Simulation summary

crystal & symmetry & system & method & remark & result & experiment \\
\hline
NbO4Rb3 & #121 & - & SevenNet-l3i5 (machine-learned potential) & - & E_f -2.11 eV atom⁻¹ & - \\
AsPdRh & #129 & - & PBEsol & - & DOS within ~0.2 eV of E_F 0.147 states/eV per atom & - \\
BiF6K & #148 & - & r²SCAN & - & V/N 15.3 Å3/atom & BiF6K (P-4c2): volume 17.33 Å³/atom (diffraction) \\
Ag5Au5Pt2 & #47 & uniaxial [010] strain of -1% & MS-B86bl & - & DOS within ~0.4 eV of E_F 0.389 states/eV per atom & - \\
Ir2NiCu2Al5 & Cm & +1.5% biaxial strain in the (010) plane & PBEsol & - & DOS within ~0.2 eV of E_F 0.412 states/eV per atom; E_strained − E_unstrained 5.459 meV atom⁻¹; mean biaxial stress (tension positive) 3.996 GPa & - \\
BiGaPt2Zr2 & #122 & - & PET-OMAD-S (machine-learned potential) & - & V/N 20.9 Å3/atom & - \\
O12WY6 & #148 & uniaxial [0001] strain of +1% & GLLB-SC & - & theoretical bandgap energy 5.18 eV & - \\
CuNi4Ru5 & #123 & - & HSE06 & doubtful: it includes the strain energy of another functional's geometry & E_f 0.32 eV atom⁻¹ & - \\
Ca3HgZn3 & #44 & - & PET-OMAD-S (machine-learned potential) & - & E_f -0.30 eV atom⁻¹ & - \\
CGe3Sn8 & #156 & biaxially strained by +3% in the (0001) plane & r²SCAN & - & theoretical bandgap energy 0.00 eV & - \\
Al2Co3Ti & #123 & - & PBEsol & without LO-TO splitting & top zone-centre optical mode 398 cm⁻¹ & - \\
ordered Hf0.75Ti0.25Se2 & #166 & - & r2SCAN+rVV10 & - & theoretical bandgap energy 0.30 eV & - \\
scheelite-type O4VY & #88 & uniaxial [001] strain of -1.5% & DD-RSH-CAM & - & theoretical bandgap energy 5.78 eV & O4VY (I41/amd): optical gap 3.78 eV (at an unstated temperature, by optical absorption, on a single crystal) \\
alpha-CdP2 & - & 2 GPa & GLLB-SC & - & theoretical bandgap energy 2.41 eV & CdP2 (phase not stated) at ambient pressure: band gap 2.02 eV \\
Cu4S4Zr & #121 & - & OFR2 & - & directional harmonic mean hole mass ⟨1/m_h*⟩⁻¹ 1.677 m_0 & - \\
Cl6Rb2Re & #225 & using the K2ReCl6 cell parameters & LDA & - & magnetic moment 0.33 μB/atom & - \\